CuNi4Hf (space group #216); optB86b-vdW; mean atomic volume: 12 Å^3/atom
RbNaH2Cl4 (space group I422); rSCAN; mean atomic volume: 23 Å^3/atom
Ba6ZrSe6S2 (space group I4/mmm); DFT (PBEsol); mean atomic volume: 35 Å^3/atom
Pb2BeMgP2As2 (space group #1); HISS+SOC; mean atomic volume: 24 Å^3/atom
chalcopyrite CuInSe2 (space group I-42d), -0.8% uniaxial strain along [110]; PET-MAD-S 1.6 (machine-learned potential); mean atomic volume: 25 Å^3/atom; vs expt.: unstrained CuInSe2 (I-42d): volume 24.24 Å³/atom (diffraction)
BiCd2Ag3O6 (space group #12), (010)-plane biaxial strain: -2%; DFT (r2SCAN); mean atomic volume: 15 Å^3/atom
Bi2O2Se (space group #139), (110)-plane biaxial strain: -1.5%; hybrid DFT (HSE06); mean atomic volume: 18 Å^3/atom; vs expt.: unstrained Bi2O2Se (I4/mmm): volume 18.49 Å³/atom (diffraction)
TiYGe (space group #129); PET-OMat-S (machine-learned potential); mean atomic volume: 21 Å^3/atom; vs expt.: volume 20.85 Å³/atom (diffraction)
ordered Cs1.5Na0.5AuAs0.5P0.5 (space group #6); DFT (LDA); mean atomic volume: 34 Å^3/atom
VGeO4 (space group I-4), -3% uniaxial strain along [001]; hybrid DFT (HSE06); mean atomic volume: 18 Å^3/atom
CaBO3 (space group #1); SCAN+rVV10; mean atomic volume: 12 Å^3/atom
SrBa5S2Se4 (space group #12); HISS; mean atomic volume: 34 Å^3/atom